Computed values

At the PBEsol level, cubic magnesium nickel antimonide (MgNiSb) (space group No. 216) (cell parameters taken from InNiSb) shows a mean density of states in a window of roughly ±0.2 eV centred on E$_{F}$ of 0.532 states/eV per atom, an average electron speed at the Fermi level of 6.275 10⁵ m/s, a maximum local spin moment of 0.000 Bohr magnetons, a ħω_p (directional average) of 5.509 eV and a directionally averaged resistivity–mean free path product of 10.95 10⁻¹⁶ Ω m².
In experiments on unstrained PdCoO2 (delafossite, R-3m), the highest zone-centre phonon is 730 cm⁻¹ (single crystal). According to PBEsol, delafossite PdCoO$_{2}$ ((0001) in-plane biaxial strain of +2.4%) (remark: without LO-TO splitting) has a highest Γ-point phonon frequency of 680 cm-1.
According to r²SCAN+SOC, Ti3S3Se2Te (space group Cm) (remark: doubtful: it includes the strain energy of another functional's geometry) has a heat of formation of -1.33 eV/atom.
At the BLYP level, monoclinic In$_{5}$P$_{2}$AsNSb (space group No. 8) shows a mean density of states in a window of roughly ±0.4 eV centred on E$_{F}$ of 0.081 states/eV per atom.
At the PBEsol level, tetragonal AgInGa$_{4}$S$_{4}$Se$_{4}$ (space group No. 111) shows a volume of 23.4 Å^3/atom.
According to r²SCAN, hexagonal vanadium gallium tin carbide (V$_{4}$GaSnC$_{2}$) (space group No. 187) has a lowest ω$_{opt}$(Γ) (< 0 if imaginary) of 85.40 cm-1.
At the LDA level, CoCu2In2 (space group P3m1) (at 4 GPa) (remark: doubtful) shows a net magnetic moment μ of 0.00 Bohr magnetons per atom.
According to PBEsol, trigonal Ca$_{3}$Zn$_{3}$S$_{4}$Te$_{2}$ (space group No. 156) has a volume of 26.9 Å^3/atom.